Simulation summary

AlGaInN3 (P3m1) by PBEsol -> minimum optical phonon frequency ω_min at the Γ point (imaginary modes negative) 92.23 cm^-1
NaCl-type CaS by PET-OMat-S (machine-learned potential) -> cell volume per atom 23.4 Å^3/atom; vs measured: volume = 23.03 Å³/atom (diffraction)
BaCu2Se2 (I4/mmm) by PET-OMAD-S (machine-learned potential) -> G_H 23.74 GPa, Young's modulus (Voigt–Reuss–Hill average) 62.88 GPa, second-order elastic constant C11 107.0 GPa, second-order elastic constant C12 25.45 GPa, second-order elastic constant C13 45.14 GPa, second-order elastic constant C33 91.42 GPa
AlInScN3 (P3m1) by PBEsol -> G_H 127.4 GPa, Young's modulus (Voigt–Reuss–Hill average) 318.6 GPa, second-order elastic constant C11 406.6 GPa, second-order elastic constant C12 133.7 GPa, second-order elastic constant C13 99.19 GPa
NaInO2 (R-3m), -2.25% uniaxial strain along [0001] by SevenNet-0 (machine-learned potential) -> E(ε) − E(0) 2.665 meV atom⁻¹, uniaxial stress σ (positive in tension) -2.918 GPa
AlAgTe2 (I-42d) by PBEsol -> cell volume per atom 29.9 Å^3/atom; vs measured: volume = 29.31 Å³/atom (diffraction)
CdMgSe2 (P3m1) by PBEsol -> cell volume per atom 27.2 Å^3/atom
wurtzite AlN (P63mc), +2.4% biaxial strain in the (0001) plane by PBEsol -> out-of-plane strain normal to (0001) -1.605 %